Computed values

According to SevenNet-l3i5+D3(BJ) (machine-learned potential), KMgZnBO3Cl2 in R3 has a bulk modulus of 29 GPa.

According to hybrid DFT (HSE06), yttrium monoaluminate perovskite (under biaxial strain of -0.8% in the (001) plane) has a theoretical smallest direct gap of 7.312 eV.

At the MACE-MPA-0+D3(BJ) (machine-learned potential) level, In3AlAs2Sb2 in P3m1 shows a volume of 29.9 Å³ per atom.

According to r2SCAN+D3(BJ), Ca4H6BrCl in C2/m (-0.75% biaxial strain in the (010) plane) (remark: without LO-TO splitting) has a highest zone-center phonon frequency of 1189 cm⁻¹.

According to hybrid DFT (HSE06), In3Ga2P3Sb2 in R3m (+3% uniaxial strain along [1-100]) has a theoretical band gap of 0.00 eV.

At the hybrid DFT (HSE06) level, lithium selenogallate (LiGaSe2) in P-4m2 (remark: doubtful) shows a hole mass (harmonic mean over directions) of 0.517 m_e.

According to BLYP, YRu2Ga2C in P4/mmm has a theoretical band gap of 0.00 eV.

At the DFT (r2SCAN) level, MgAg2Al2 in C2/m (under biaxial strain of +3.6% in the (001) plane, other dimensions fixed) (remark: doubtful) shows an energy relative to the unstrained cell of 28.48 meV/atom.

At the hybrid DFT (HSE06) level, ordered Ta0.5Nb0.5Bi in Pmm2 shows a volume of 22.5 Å³ per atom.

At the DFT (PBEsol) level, IrPTe in P213 shows a lowest optical phonon at the zone centre (negative if imaginary) of 107.4 cm⁻¹, a mean electronic relative permittivity of 18.17, a mean lattice thermal conductivity at 300 K of 37.36 W/(m K), a mean lattice thermal conductivity at 300 K with a single isotope of each element of 40.46 W/(m K), a long-wavelength refractive index (mean over directions) of 4.263 and a birefringence (extraordinary less ordinary index) of 0.000.

At the PET-MAD-S 1.6 (machine-learned potential) level, BaInGa3 in I-4m2 (under biaxial strain of +1% in the (001) plane) (remark: without LO-TO splitting) shows a highest zone-center phonon frequency of 201 cm⁻¹.

According to HISS, LaGdY2Bi2 in C2/m has a theoretical band gap of 0.00 eV.

According to r2SCAN+SOC, Ti7NbC4 in R3m has a density of states within about 0.4 eV of the Fermi level of 0.548 states/eV per atom.

According to LAK, NiAuIn4 in P4/mmm (remark: doubtful: it includes the strain energy of another functional's geometry) has a formation energy of -0.18 eV per atom.

At the DFT (PBEsol) level, Bi2GeO5 in Cmc2_1 (under biaxial strain of +0.75% in the (100) plane) shows an energy relative to the unstrained cell of 0.540 meV/atom and a mean in-plane stress, positive in tension of 0.787 GPa.

At the DFT (PBEsol) level, Cd2Zn5S4Se3 in R3m shows an elastic Debye temperature of 269.0 K.

At the DFT (PBEsol) level, Co9AlGa2 in Immm shows an energy of mixing from Co3Al and Co3Ga in the Fm-3m structure of -1.171 meV/atom, a Poisson's ratio (Hill average) of 0.354, a longitudinal speed of sound in a polycrystal of 5.838 km/s, a transverse speed of sound in a polycrystal of 2.776 km/s and an elastic Debye temperature of 417.7 K.

According to DD-r2SCANH, Zn4SSeTe2 in Cm (uniaxial strain ε = +1.5% along [010]) has a theoretical band gap of 1.60 eV.

According to DFT (r2SCAN), lead niobate (PbNb2O6) in C2/m (under biaxial strain of +3% in the (001) plane, other dimensions fixed) (remark: without LO-TO splitting) has a highest zone-center phonon frequency of 824 cm⁻¹.

At the DFT (r2SCAN) level, ordered In0.5Ga0.5P in Pmn2_1 shows a theoretical smallest direct gap of 1.320 eV. Experiment gives In0.5Ga0.5P (alloy, F-43m) a band gap of 1.9 eV (295 K).

According to DFT (r2SCAN), TiNbCu2Si4 in P4mm has a resistivity at 300 K of 19.3 μΩ cm.

According to SOGGA11, Na2InGaH4 in Amm2 (uniaxial strain ε = +0.8% along [001]) (remark: doubtful) has a long-wavelength refractive index (mean over directions) of 2.790.

According to DFT (PBEsol), BeIn2SiN4 in I-42m has a hole mass (harmonic mean over directions) of 0.385 m_e, a shear modulus (Hill average) of 84.87 GPa, a Young's modulus (Hill average) of 218.2 GPa, an elastic constant C11 of 238.7 GPa and an elastic constant C12 of 123.7 GPa.

According to DSH, InGa2AlAs4 in Amm2 (uniaxial strain ε = -1% along [100]) has a theoretical band gap of 1.38 eV.